Calculations on monoclinic Au₄N₃Br₃ (C2, No. 5) with SCAN (remark: doubtful: the gap is so narrow that the bands may be crossed or inverted) yield a computed band gap of 0.11 eV.
Calculations on tetragonal Mg₂SnSiN₄(100) surface (I4̄, No. 82) (t_film = 9.4 Å) with PBEsol (remark: doubtful: the gap is so narrow that the bands may be crossed or inverted) yield a computed band gap of 0.13 eV.
Calculations on NaLiO (F-43m) with GW (G₀W₀@PBEsol) yield a computed band gap of 5.11 eV.
Calculations on 4H-ZnS(112̄0) surface (t_film = 7.6 Å) with HSE06@PBE yield a computed band gap of 3.86 eV. As measured, bulk ZnS (4H, P63mc) has a band gap of 3.85 eV.
With HSE06, we obtain for a two-dimensional structure of MnP₂SnSe₄S₂ a computed band gap of 1.83 eV.
With HSEsol, we obtain for rutile VO₂ (P4₂/mnm, No. 136) a computed band gap of 0.00 eV. When VO2 (monoclinic M) is measured, the band gap is 0.7 eV (approximate, insulating low-temperature phase).
With PBE0@PBE, we obtain for rhombohedral GaAlO₃(0001) surface (R3̄, No. 148) (t_film = 17.9 Å) a computed band gap of 6.09 eV. Experimentally, GaAlO3 (alloy, R-3c) has a band gap of 6.45 eV (film, XPS energy-loss onset).
Calculations on Ge2Bi2Te5 (Cm) with HSE06@PBE (remark: doubtful) yield a computed band gap of 0.85 eV.
With r2SCAN, we obtain for orthorhombic Pd₂InAs(100) surface (Pmn2₁, No. 31) (t_film = 7.1 Å) a computed band gap of 0.00 eV.
With PBE+D3(BJ), we obtain for CuGaI2Br2 (C2/m) a computed band gap of 0.00 eV.
Calculations on rhombohedral KLiNb₂O₆ (R3, No. 146) with revPBE yield a computed band gap of 2.66 eV.
With LDA (VWN), we obtain for Fe3Co2Pd (P4/mmm) a computed band gap of 0.00 eV.
Calculations on orthorhombic GeSiO₄ (Cmmm, No. 65) with PBE yield a computed band gap of 3.10 eV.
Calculations on orthorhombic Ag₂Ti₂SiGe(100) surface (Pmn2₁, No. 31) (t_film = 7.6 Å) with LDA yield a computed band gap of 0.00 eV.
Calculations on orthorhombic TiTaCo₂Si₂ (Pmn2₁, No. 31) with PBEsol yield a computed band gap of 0.00 eV.
Calculations on a sheet of BN (P-6m2) (3 layers) with non-SCC DFTB+LJ (tight binding) yield a computed band gap of 3.94 eV. When BN (P-6m2) is measured, the optical gap is 5.83 eV (film, 1 layer, UV-vis absorption).
With PBE, we obtain for trigonal LuScO₃ (P3m1, No. 156) a computed band gap of 3.64 eV.
With HSE06, we obtain for a (11-20) film of TaN (about 10 Å thick, with Nb for the outermost Ta) a computed band gap of 0.00 eV.
With optB88-vdW, we obtain for orthorhombic ScNbSe₂Te₂ (Pmn2₁, No. 31) a computed band gap of 0.00 eV.
With HSE06@PBE, we obtain for monoclinic AlGa₂Nb₃N₈ (Pm, No. 6) a computed band gap of 1.98 eV.
With GLLB-SC, we obtain for orthorhombic HfZrO₄(010) surface (Pmmn, No. 59) (t_film = 7.1 Å) a computed band gap of 6.45 eV.
With HSE06@PBE, we obtain for the (0001) surface of LuOF (R-3m) (12.4 Å film) a computed band gap of 6.14 eV.
Calculations on a two-dimensional structure of monoclinic ZrSn₂S₃Se₃ (Cm, No. 8) (2L) with PBE0@PBE yield a computed band gap of 1.75 eV.
Calculations on a two-dimensional structure of rhombohedral SnBiSbTe₄ (R3m, No. 160) (2L) with HSE06 yield a computed band gap of 0.69 eV.